{"formula": "LiNbO3-type MgTiO₃", "expt.": "MgTiO3 (R-3): band gap = 3.7 eV (298 K)", "xc": "DD-r2SCANH", "calculated maximum gap around the Fermi energy [eV]": 5.600, "calculated highest occupied to lowest unoccupied eigenvalue gap [eV]": 5.600}
{"formula": "Mg1 O5 Zn4", "sg": "Immm, #71", "case": "zinc-site gallium (Ga_Zn) (site 1 of 2), 1 in 20", "expt.": "Zn0.8Mg0.2O (alloy, wurtzite, P63mc): optical gap = 3.75 eV (film, 300 K, nominal composition, Mg fraction 0.1725 by EDX, Tauc plot of absorption)", "xc": "DFT (PBEsol)", "calculated maximum gap around the Fermi energy [eV]": 1.197, "calculated highest occupied to lowest unoccupied eigenvalue gap [eV]": 0.000}
{"formula": "Th2N2Se", "sg": "P-3m1", "case": "Sb substituting for Se, 1 in 6", "xc": "hybrid DFT (HSE06)", "remark": "doubtful: a hybrid seldom loses a moment, so this one has probably kept a false state from its start", "calculated maximum gap around the Fermi energy [eV]": 1.474, "calculated highest occupied to lowest unoccupied eigenvalue gap [eV]": 0.000, "total spin moment per cell [μB]": 0.000, "highest spin moment of any atom [μB]": 0.000}
{"formula": "Ga1 In3 N6 Sc2", "sg": "C2/m, #12", "xc": "DD-PBE0", "remark": "doubtful: the cell's symmetry or starting geometry may have kept it from a lower structure", "calculated maximum gap around the Fermi energy [eV]": 1.197, "calculated highest occupied to lowest unoccupied eigenvalue gap [eV]": 1.197}
{"formula": "Ba2LuBiO6", "sg": "C2/m", "case": "neutral O vacancy (5-fold site), 30-atom cell", "xc": "DD-r2SCANH", "remark": "doubtful: the cell, or its vacuum, may be too small for this result", "calculated maximum gap around the Fermi energy [eV]": 3.086, "calculated highest occupied to lowest unoccupied eigenvalue gap [eV]": 3.086}
{"formula": "Cd2Hg3S3Se2", "sg": "Imm2", "xc": "hybrid DFT (HSE06)", "calculated maximum gap around the Fermi energy [eV]": 0.725, "calculated highest occupied to lowest unoccupied eigenvalue gap [eV]": 0.725}
{"formula": "Au1 O2 Po1 Rb5", "sg": "P4/mmm, #123", "case": "neutral vacancy on the oxygen sublattice (V_O), 36-atom cell", "xc": "DD-r2SCANH", "calculated maximum gap around the Fermi energy [eV]": 2.202, "calculated highest occupied to lowest unoccupied eigenvalue gap [eV]": 2.202}
{"formula": "orthorhombic LaGaO3", "sg": "Pnma", "case": "Sr substituting for La, 1 in 8", "expt.": "undoped LaGaO3 (orthorhombic perovskite, Pnma): band gap = 4.4 eV", "xc": "hybrid DFT (HSE06)", "remark": "doubtful: the k-mesh, or the interpolation on it, may be too coarse", "calculated maximum gap around the Fermi energy [eV]": 5.045}
{"formula": "K1 O8 S2 V1", "sg": "R3̄, #148", "case": "neutral interstitial sulfur (Sᵢ), 36-atom cell", "xc": "r2SCAN+D3(BJ)", "calculated maximum gap around the Fermi energy [eV]": 1.099, "calculated highest occupied to lowest unoccupied eigenvalue gap [eV]": 0.402}
{"formula": "Ga2 Te5", "sg": "I4/m, #87", "expt.": "Ga2 Te5 (I4/m): smallest direct gap = 1.36 eV (film, optical absorption corrected for scattering)", "xc": "DFT (r2SCAN)", "calculated maximum gap around the Fermi energy [eV]": 1.285, "calculated highest occupied to lowest unoccupied eigenvalue gap [eV]": 1.285}
{"formula": "Cd2 Hg1 S2 Se1", "sg": "Imm2, #44", "xc": "DD-r2SCANH", "calculated maximum gap around the Fermi energy [eV]": 1.375, "calculated highest occupied to lowest unoccupied eigenvalue gap [eV]": 1.375}
{"formula": "zinc-blende ZnSe", "sg": "F-43m", "case": "Ge substituting for Zn, 1 in 16", "expt.": "ZnSe (F-43m): band gap = 2.7 eV (p-type)", "xc": "hybrid DFT (HSE06)", "calculated maximum gap around the Fermi energy [eV]": 1.501, "calculated highest occupied to lowest unoccupied eigenvalue gap [eV]": 1.501}
{"formula": "O4 Pb3", "sg": "Pbam, #55", "case": "lead-site gallium (Ga_Pb) (site 2 of 2), 1 in 12", "expt.": "undoped O4 Pb3 (red lead, P42/mbc): band gap = 2.25 eV", "xc": "hybrid DFT (HSE06)", "calculated maximum gap around the Fermi energy [eV]": 1.508, "calculated highest occupied to lowest unoccupied eigenvalue gap [eV]": 0.000}
{"formula": "B1 S1 Se1", "sg": "P1̄, #2", "case": "selenium-site arsenic (As_Se), 1 in 12", "xc": "r2SCAN+D3(BJ)-ATM", "calculated maximum gap around the Fermi energy [eV]": 1.010, "calculated highest occupied to lowest unoccupied eigenvalue gap [eV]": 0.673}
{"formula": "MgCdSSe", "sg": "Pm", "case": "Cl substituting for S (next to 3 Cd and 1 Mg), 1 in 8", "xc": "DFT (r2SCAN)", "calculated maximum gap around the Fermi energy [eV]": 1.951, "calculated highest occupied to lowest unoccupied eigenvalue gap [eV]": 0.000}
{"formula": "Al2 B4 N3 P3", "sg": "C222, #21", "xc": "revTPSS", "calculated maximum gap around the Fermi energy [eV]": 0.364, "calculated highest occupied to lowest unoccupied eigenvalue gap [eV]": 0.364}
{"formula": "arsenopyrite-type RhP₂", "case": "rhodium-site iron (Fe_Rh), 1 in 12", "expt.": "undoped RhP2 (P21/c): optical gap = 1.0 eV (300 K, direct, approximate)", "xc": "hybrid DFT (HSE06)", "calculated maximum gap around the Fermi energy [eV]": 0.828, "calculated highest occupied to lowest unoccupied eigenvalue gap [eV]": 0.000}
{"formula": "Cs3 K1 S2", "sg": "P4̄m2, #115", "case": "cesium-site strontium (Sr_Cs) (site 2 of 3), 1 in 12", "xc": "hybrid DFT (HSE06)", "calculated maximum gap around the Fermi energy [eV]": 2.190, "total spin moment per cell [μB]": 1, "highest spin moment of any atom [μB]": 0.008}
{"formula": "La4Ti3O12", "sg": "R-3", "case": "Te substituting for Ti (site 1 of 2), 1 in 6", "expt.": "undoped La4Ti3O12 (R-3): band gap = 3.9 eV (powder, diffuse reflectance)", "xc": "hybrid DFT (HSE06)", "calculated maximum gap around the Fermi energy [eV]": 2.428, "calculated highest occupied to lowest unoccupied eigenvalue gap [eV]": 2.428}
{"formula": "HgPb2Br4", "sg": "C2/m", "xc": "SCAN0", "calculated maximum gap around the Fermi energy [eV]": 3.092, "calculated highest occupied to lowest unoccupied eigenvalue gap [eV]": 3.092}
{"formula": "F6 Pd1 Sr1", "sg": "R3̄, #148", "xc": "WC", "calculated maximum gap around the Fermi energy [eV]": 2.257, "calculated highest occupied to lowest unoccupied eigenvalue gap [eV]": 2.257}
{"formula": "cubic CdTe", "expt.": "band gap = 1.47 eV (300 K)", "xc": "hybrid DFT (HSE06)", "calculated maximum gap around the Fermi energy [eV]": 1.529, "calculated highest occupied to lowest unoccupied eigenvalue gap [eV]": 1.529}
{"formula": "NiV2F12", "sg": "P-1", "case": "neutral V vacancy, 45-atom cell", "xc": "hybrid DFT (HSE06)", "remark": "doubtful", "calculated maximum gap around the Fermi energy [eV]": 1.625}
{"formula": "MgCd3STe3", "sg": "P3m1", "case": "P substituting for S, 1 in 4", "xc": "DFT (PBEsol)", "calculated maximum gap around the Fermi energy [eV]": 0.914, "calculated highest occupied to lowest unoccupied eigenvalue gap [eV]": 0.000}